Relaxed structures from a DFT study of a vacancy on Sb's site in GaSb (F-43m)

They can include metastable forms, forms that only their symmetry keeps from distorting, and reference structures, such as a clean host or a free molecule. Many lattices were held, and may come from another functional.

A supercell with the defect (32 Ga and 31 Sb atoms, charge +3), relaxed in r2SCAN:
63
Lattice="0 12.2716 0 -12.2716 0 0 0 0 12.2716" pbc="T T T"
Ga -3.11 3.065 0.003
Ga -12.268 6.173 0.003
Ga -9.206 9.16 0.002
Ga -6.092 12.269 0.002
Sb -4.601 1.533 1.533
Sb -1.568 4.636 1.484
Sb -10.737 7.668 1.533
Sb -4.6 7.668 1.533
Sb -7.631 10.699 1.484
Sb -7.632 4.636 1.582
Sb -1.569 10.7 1.582
Ga -3.109 0 3.065
Ga -6.094 3.065 3.066
Ga -9.207 6.173 3.065
Ga -3.085 6.154 3.089
Ga -12.268 9.162 3.065
Ga -6.116 9.181 3.088
Ga -0.312 3.376 3.38
Ga -8.889 11.958 3.381
Sb -1.568 1.481 4.638
Sb -7.633 1.585 4.638
Sb -10.688 4.637 4.638
Sb -4.601 4.61 4.609
Sb -7.661 7.665 4.607
Sb -1.541 7.674 4.609
Sb -10.785 10.701 4.638
Sb -4.6 10.728 4.608
Ga -6.129 6.14 6.142
Ga -3.076 9.197 6.142
Ga -12.269 -0.001 6.179
Ga -9.206 3.065 6.179
Ga -3.086 3.086 6.154
Ga -0.022 6.154 6.154
Ga -9.182 9.181 6.153
Ga -6.117 12.249 6.153
Sb -10.736 1.533 7.67
Sb -4.6 1.532 7.668
Sb -7.66 4.609 7.668
Sb -1.541 4.61 7.67
Sb -10.736 7.667 7.669
Sb -4.601 7.669 7.669
Sb -7.66 10.727 7.668
Sb -1.54 10.727 7.668
Ga -12.269 3.065 9.162
Ga -6.117 3.085 9.184
Ga -3.075 6.14 9.196
Ga -9.183 6.152 9.186
Ga -6.129 9.195 9.197
Ga -0.021 9.18 9.185
Ga -3.085 12.249 9.186
Ga -9.206 12.269 9.16
Sb -7.63 1.478 10.699
Sb -1.569 1.585 10.702
Sb -10.784 4.635 10.702
Sb -4.6 4.609 10.728
Sb -7.66 7.671 10.729
Sb -1.54 7.663 10.728
Sb -10.688 10.698 10.7
Sb -4.6 10.726 10.729
Ga -8.888 3.374 11.957
Ga -0.313 11.958 11.957
Ga -6.117 6.153 12.25
Ga -3.084 9.181 12.25

A supercell with the defect (108 Ga and 107 Sb atoms, charge +3), relaxed in r2SCAN:
215
Lattice="0 18.4074 0 -18.4074 0 0 0 0 18.4074" pbc="T T T"
Ga -12.211 0.008 0.009
Ga -3.127 3.06 0.009
Ga -18.397 6.196 0.008
Ga -3.072 9.21 -0.001
Ga -15.348 15.279 0.008
Sb -10.695 1.535 1.533
Sb -4.643 1.533 1.535
Sb -7.669 4.611 1.535
Sb -1.57 4.64 1.487
Sb -16.872 7.712 1.533
Sb -10.725 7.682 1.539
Sb -4.613 7.681 1.528
Sb -13.797 10.737 1.533
Sb -7.67 10.736 1.533
Sb -1.542 10.737 1.536
Sb -16.876 13.766 1.535
Sb -10.725 13.793 1.526
Sb -4.615 13.791 1.542
Sb -13.765 16.833 1.486
Sb -7.669 16.863 1.534
Sb -13.764 4.643 1.581
Sb -1.575 16.832 1.582
Ga -3.129 0.006 3.059
Ga -12.211 3.06 3.058
Ga -6.155 3.08 3.079
Ga -9.198 6.143 3.068
Ga -15.349 6.196 3.059
Ga -3.1 6.169 3.093
Ga -12.266 9.209 3.067
Ga -6.141 9.209 3.075
Ga -0.011 9.223 3.079
Ga -15.329 12.252 3.077
Ga -9.198 12.265 3.074
Ga -3.074 12.265 3.069
Ga -18.401 15.28 3.062
Ga -12.237 15.304 3.091
Ga -6.142 15.332 3.069
Ga -9.184 18.396 3.077
Ga -0.314 3.376 3.383
Ga -15.027 18.093 3.382
Sb -7.671 1.533 4.61
Sb -1.574 1.479 4.643
Sb -13.767 1.583 4.64
Sb -16.827 4.64 4.641
Sb -10.729 4.611 4.61
Sb -4.614 4.605 4.608
Sb -13.797 7.679 4.61
Sb -7.671 7.672 4.605
Sb -1.539 7.682 4.608
Sb -16.875 10.738 4.611
Sb -10.735 10.735 4.604
Sb -4.606 10.737 4.606
Sb -13.802 13.791 4.605
Sb -7.67 13.8 4.605
Sb -1.545 13.795 4.613
Sb -16.922 16.832 4.644
Sb -10.726 16.868 4.604
Sb -4.613 16.862 4.612
Ga -6.142 -0.001 6.141
Ga -9.198 3.07 6.14
Ga -12.267 6.141 6.139
Ga -6.143 6.146 6.146
Ga -15.338 9.21 6.14
Ga -9.202 9.205 6.139
Ga -3.079 9.21 6.147
Ga -12.261 12.264 6.144
Ga -6.138 12.268 6.14
Ga -0.003 12.265 6.143
Ga -9.196 15.33 6.144
Ga -3.076 15.333 6.142
Ga -18.401 0.003 6.199
Ga -15.349 3.059 6.196
Ga -3.101 3.09 6.17
Ga -0.025 6.169 6.17
Ga -15.315 15.302 6.17
Ga -12.238 18.382 6.167
Sb -16.876 1.533 7.711
Sb -10.726 1.54 7.681
Sb -4.615 1.526 7.683
Sb -13.797 4.611 7.68
Sb -7.671 4.604 7.673
Sb -1.54 4.606 7.683
Sb -16.867 7.682 7.681
Sb -10.736 7.671 7.671
Sb -4.607 7.673 7.675
Sb -13.803 10.736 7.673
Sb -7.671 10.736 7.672
Sb -1.539 10.737 7.676
Sb -16.883 13.791 7.683
Sb -10.735 13.802 7.673
Sb -4.608 13.8 7.674
Sb -13.802 16.868 7.681
Sb -7.67 16.87 7.672
Sb -1.548 16.86 7.683
Ga -12.265 3.07 9.208
Ga -6.141 3.076 9.209
Ga -0.011 3.08 9.224
Ga -15.337 6.143 9.208
Ga -9.202 6.141 9.204
Ga -3.078 6.146 9.212
Ga -12.266 9.206 9.204
Ga -6.14 9.207 9.207
Ga -0.007 9.21 9.209
Ga -15.332 12.266 9.208
Ga -9.201 12.269 9.205
Ga -3.074 12.269 9.206
Ga -12.262 15.33 9.21
Ga -6.14 15.335 9.204
Ga -0.003 15.33 9.211
Ga -15.329 18.395 9.222
Ga -9.198 18.401 9.208
Ga -3.077 18.405 9.212
Sb -13.797 1.532 10.736
Sb -7.67 1.534 10.738
Sb -1.543 1.532 10.739
Sb -16.873 4.612 10.738
Sb -10.734 4.604 10.736
Sb -4.605 4.604 10.74
Sb -13.802 7.672 10.737
Sb -7.67 7.67 10.738
Sb -1.536 7.672 10.74
Sb -16.872 10.737 10.738
Sb -10.736 10.737 10.737
Sb -4.605 10.736 10.739
Sb -13.803 13.802 10.738
Sb -7.671 13.803 10.738
Sb -1.539 13.798 10.74
Sb -16.874 16.863 10.737
Sb -10.735 16.87 10.738
Sb -4.608 16.867 10.739
Ga -15.326 3.081 12.249
Ga -12.265 0 12.265
Ga -9.196 3.077 12.264
Ga -3.072 3.069 12.266
Ga -12.259 6.147 12.262
Ga -6.136 6.141 12.27
Ga 0.001 6.143 12.266
Ga -15.33 9.21 12.264
Ga -9.199 9.208 12.267
Ga -3.071 9.205 12.27
Ga -12.266 12.27 12.269
Ga -6.139 12.268 12.268
Ga -0.006 12.265 12.267
Ga -15.337 15.334 12.265
Ga -9.202 15.336 12.269
Ga -3.078 15.328 12.266
Ga -6.141 18.4 12.266
Ga -0.01 18.395 12.252
Sb -16.873 1.536 13.762
Sb -10.723 1.527 13.792
Sb -4.613 1.54 13.794
Sb -13.797 4.605 13.791
Sb -7.668 4.604 13.803
Sb -1.542 4.611 13.797
Sb -16.877 7.682 13.794
Sb -10.731 7.673 13.8
Sb -4.603 7.671 13.804
Sb -13.801 10.738 13.802
Sb -7.67 10.737 13.804
Sb -1.536 10.734 13.804
Sb -16.865 13.792 13.794
Sb -10.736 13.803 13.804
Sb -4.606 13.798 13.803
Sb -13.796 16.864 13.796
Sb -7.671 16.87 13.803
Sb -1.538 16.867 13.794
Ga -15.349 0.009 15.277
Ga -9.196 0 15.333
Ga -18.397 3.06 15.279
Ga -12.234 3.092 15.303
Ga -6.14 3.07 15.333
Ga -9.193 6.147 15.328
Ga -3.071 6.141 15.335
Ga -15.31 6.17 15.302
Ga -12.258 9.212 15.326
Ga -6.136 9.205 15.334
Ga 0.002 9.209 15.334
Ga -15.336 12.265 15.333
Ga -9.201 12.27 15.334
Ga -3.077 12.262 15.33
Ga -12.266 15.335 15.335
Ga -6.142 15.329 15.329
Ga -0.024 15.303 15.305
Ga -3.1 18.382 15.306
Sb -13.764 1.485 16.832
Sb -1.571 1.583 16.835
Sb -16.918 4.644 16.832
Sb -16.826 16.833 16.832
Sb -7.668 1.533 16.866
Sb -10.722 4.606 16.867
Sb -4.611 4.611 16.865
Sb -13.798 7.682 16.867
Sb -7.668 7.672 16.871
Sb -1.542 7.679 16.865
Sb -16.872 10.737 16.866
Sb -10.734 10.738 16.87
Sb -4.605 10.735 16.872
Sb -13.796 13.795 16.865
Sb -7.671 13.801 16.871
Sb -1.538 13.79 16.869
Sb -10.727 16.864 16.864
Sb -4.613 16.867 16.869
Ga -15.023 3.382 18.092
Ga -0.313 18.092 18.094
Ga -9.181 3.08 18.395
Ga -6.14 6.143 18.405
Ga -12.234 6.17 18.38
Ga -15.325 9.223 18.394
Ga -9.196 9.21 18.399
Ga -12.264 12.266 18.404
Ga -6.141 12.265 18.4
Ga -0.01 12.251 18.397
Ga -9.197 15.334 18.405
Ga -3.102 15.302 18.383
Ga -6.154 18.395 18.396

A supercell with the defect (32 Ga and 31 Sb atoms, charge +3), relaxed in HSE06 with r2SCAN's correction to the forces for the k-mesh:
63
Lattice="0 12.2056 0 -12.2056 0 0 0 0 12.2056" pbc="T T T"
Ga -6.061 0.001 0.001
Ga -3.092 3.046 0.003
Ga -12.202 6.141 0.002
Ga -9.157 9.112 0.004
Sb -4.577 1.524 1.525
Sb -1.563 4.614 1.475
Sb -10.679 7.626 1.525
Sb -4.576 7.626 1.525
Sb -7.587 10.639 1.475
Sb -7.588 4.614 1.573
Sb -1.565 10.638 1.575
Ga -3.091 0 3.047
Ga -6.062 3.047 3.048
Ga -9.156 6.141 3.047
Ga -12.202 9.112 3.048
Ga -3.071 6.121 3.071
Ga -6.081 9.131 3.072
Ga -0.321 3.371 3.374
Ga -8.83 11.88 3.374
Sb -1.563 1.473 4.615
Sb -7.589 1.574 4.616
Sb -10.628 4.614 4.616
Sb -4.577 4.582 4.583
Sb -7.622 7.625 4.583
Sb -1.531 7.63 4.583
Sb -10.728 10.639 4.616
Sb -4.574 10.672 4.583
Ga -12.201 0 6.144
Ga -9.156 3.046 6.144
Ga -3.07 3.068 6.122
Ga -6.096 6.107 6.107
Ga -0.019 6.121 6.123
Ga -9.134 9.131 6.123
Ga -3.057 9.147 6.108
Ga -6.082 12.184 6.123
Sb -10.679 1.524 7.629
Sb -4.575 1.524 7.627
Sb -7.62 4.583 7.626
Sb -1.531 4.581 7.629
Sb -10.678 7.627 7.627
Sb -4.576 7.627 7.627
Sb -7.621 10.671 7.629
Sb -1.531 10.672 7.627
Ga -9.155 0 9.113
Ga -12.202 3.047 9.114
Ga -6.08 3.07 9.132
Ga -9.133 6.122 9.133
Ga -3.056 6.106 9.147
Ga -6.097 9.146 9.148
Ga -0.019 9.13 9.134
Ga -3.072 12.184 9.133
Sb -7.587 1.475 10.638
Sb -1.564 1.574 10.641
Sb -10.727 4.615 10.64
Sb -10.628 10.639 10.64
Sb -4.574 4.583 10.672
Sb -7.622 7.629 10.673
Sb -1.532 7.624 10.673
Sb -4.578 10.671 10.672
Ga -8.83 3.371 11.882
Ga -0.322 11.88 11.882
Ga -6.082 6.121 12.185
Ga -3.072 9.131 12.185

A supercell with the defect (32 Ga and 31 Sb atoms, charge +3), relaxed in PBEsol with r2SCAN's correction to the forces for the k-mesh:
63
Lattice="0 12.2541 0 -12.2541 0 0 0 0 12.2541" pbc="T T T"
Ga -3.108 3.063 0.001
Ga -12.25 6.167 0.001
Ga -9.191 9.146 0.002
Ga -6.081 12.253 0.001
Sb -4.593 1.531 1.531
Sb -1.57 4.635 1.477
Sb -10.721 7.658 1.531
Sb -4.594 7.656 1.531
Sb -7.616 10.681 1.477
Sb -7.617 4.633 1.582
Sb -1.572 10.679 1.585
Ga -6.083 3.06 3.061
Ga -3.08 6.143 3.084
Ga -9.193 6.165 3.059
Ga 0.001 9.144 3.062
Ga -6.109 9.169 3.083
Ga -3.108 12.252 3.062
Ga -0.318 3.375 3.381
Ga -8.874 11.934 3.382
Sb -1.571 1.472 4.636
Sb -7.62 1.587 4.635
Sb -10.669 4.634 4.635
Sb -4.595 4.602 4.603
Sb -7.652 7.655 4.601
Sb -1.541 7.66 4.605
Sb -10.777 10.68 4.637
Sb -4.596 10.712 4.603
Ga -3.08 3.08 6.144
Ga -6.12 6.133 6.131
Ga -0.021 6.144 6.144
Ga -9.171 9.169 6.144
Ga -3.071 9.184 6.134
Ga -6.111 12.233 6.144
Ga -9.192 3.063 6.172
Ga -12.252 12.252 6.173
Sb -10.72 1.53 7.659
Sb -4.594 1.53 7.657
Sb -7.647 4.605 7.657
Sb -1.537 4.6 7.659
Sb -10.721 7.656 7.659
Sb -4.594 7.657 7.658
Sb -7.649 10.71 7.657
Sb -1.539 10.711 7.66
Ga -12.249 3.06 9.148
Ga -9.19 12.251 9.146
Ga -6.106 3.083 9.17
Ga -9.168 6.144 9.172
Ga -3.067 6.131 9.182
Ga -6.119 9.182 9.184
Ga -0.019 9.169 9.174
Ga -3.08 12.233 9.174
Sb -7.613 1.473 10.677
Sb -1.571 1.587 10.682
Sb -10.772 4.634 10.681
Sb -4.593 4.605 10.712
Sb -7.649 7.66 10.713
Sb -1.538 7.654 10.714
Sb -10.667 10.681 10.682
Sb -4.593 10.71 10.713
Ga -8.869 3.375 11.933
Ga -0.319 11.935 11.938
Ga -6.108 6.144 12.233
Ga -3.08 9.168 12.234
